At the r2SCAN level, a neutral oxygen vacancy in Tl3Al5O12 (Ia-3d) (O-rich) shows a defect formation energy of 3.9 eV. According to r²SCANh, Li3CuTa8O22 (R3) has an energy of formation of -2.9 eV/atom. According to the study of a defect (r²SCAN, against HSE06's band edges), interstitial Ag in orthorhombic ZnSiN2 (Pna21) has a defect's formation energy in mid-gap, under the growth that favours it of 6.64 eV and a mid-gap cost of interstitial Ag from its element of 6.64 eV. According to r²SCAN+U, Cu2Ta4O11 (C2/c) has a theoretical least direct gap of 2.24 eV and a theoretical band gap with spin-orbit coupling of 1.94 eV. At the r2SCAN level, LaRuSi (P4/nmm) shows a volume of 22 Å³/atom. Experiment gives it a volume of 20.92 Å³/atom (diffraction). At the r²SCAN+U, scaled to measurement level, CaCdW2O8 (I-4) shows an energy of Mn²⁺'s emission from r2SCAN+U of 2.31 eV. According to r²SCAN+rVV10, against HSE06's band edges, hydrogen in an interstitial position in α-GeS has a defect's donor level, below the conduction-band bottom of 0.36 eV, a defect's acceptor level, above the valence-band top of 0.65 eV, a defect's deepest level, from the nearer band edge of 0.36 eV and a formation energy of interstitial H⁺ at the valence-band top of 0.83 eV. According to r²SCAN+rVV10, CuMo3Te4 (P-1) has a density of 7.75 g/cm³, an energy above competing phases of 50 meV/atom, a cohesive energy of 4.22 eV/atom and a states at Fermi level of 0.40 per eV per atom. At the r2SCAN level, the (02-21) surface of NiCuSn2 (P-3m1) (no spin) shows a surface energy of 1.2 J/m2. At the r2SCAN level, Ti5Si2As2 (Cmce) shows a bulk modulus of 144 GPa. At the r2SCAN level, the (311) surface of ScCo2 (Fd-3m) shows a surface energy of 2.1 J/m2. At the r2SCAN level, HfSi2N4 (R-3m) shows an energy of formation of -1.3 eV/atom. At the the study of doping limits (r²SCAN, against HSE06's band edges) level, Sn2Ge9Si2 (P222_1) shows a p-type doping limit above the valence-band top of -0.53 eV and a n-type doping limit below the conduction-band bottom of -0.13 eV. At the PBEsol ΔSCF, scaled to measurement level, LiLaAlPN4 (I-4) shows an estimated energy of Ce³⁺'s lowest 4f-5d absorption of 2.60 eV. According to r2SCAN, Ti4PbC3 (P6_3/mmc) has a shear modulus of 122 GPa and a Young's modulus of 296 GPa. At the r²SCAN+rVV10 level, Nb3O4(PO4)2F (P2_1/c) shows a density of 3.56 g/cm³, an energy above competing phases of 32 meV/atom and a cohesive energy of 6.25 eV/atom. At the HSE06 level, MgHfN2 (R-3m) shows a theoretical band gap of 2.2 eV. At the r2SCAN level, Ag2Ru2O7 (C2/c) shows an energy of formation of -0.7 eV/atom. At the r2SCAN level, Ti7MoN8 (Fm-3m) shows a density of 5.91 g/cm³, an energy above competing phases of 29 meV/atom, a cohesive energy of 6.53 eV/atom and a states at Fermi level of 0.40 per eV per atom. At the HSE06 level, pyrochlore Y2Ti2O7 shows a theoretical least direct gap of 4.52 eV. At the r²SCAN+rVV10 level, VF5 (Pnma) shows a net moment of 0.0 μB/atom. At the HSE06 level, InAlSe2 (I4/mcm) shows a theoretical least direct gap of 0.32 eV. According to r2SCAN, Sr4MgSiTe2Se (P6_3/mmc) has a density of 4.18 g/cm³, an energy above competing phases of 42 meV/atom and a cohesive energy of 3.84 eV/atom. According to r²SCAN+U, GaVO4(10-11) surface (P3_121) has a surface energy of 0.8 J/m2. At the r2SCAN level, Rh2FeIn(2 2 1) surface (Fm-3m) shows a work function of 4.3 eV. According to r²SCAN+rVV10, La23CmCu23AuBi32 (P1) has a density of 9.70 g/cm³ and a cohesive energy of 4.30 eV/atom. According to r2SCAN, Y2BiInO7 (P-1) has a shear modulus of 76 GPa and a Young's modulus of 196 GPa. At the DD-r²SCANH with spin-orbit coupling level, LuCuSe2 (Pnma) shows a theoretical band gap of 2.3 eV. At the r2SCAN level, Sn9Sb6OSe2 (P31m) shows a volume of 32 Å³/atom. According to r²SCANh, Tl4Sr8PdNb10MoO40 (P4/m) has a theoretical band gap of 1.9 eV. According to r2SCAN, YZn2(11-22) surface (P6/mmm) (remark: perhaps lowered by a distortion) has a surface energy of 1.2 J/m2. According to r2SCAN, Rb2ZnH4(1 0 2) surface (Pnma) has a surface energy of 0.3 J/m2.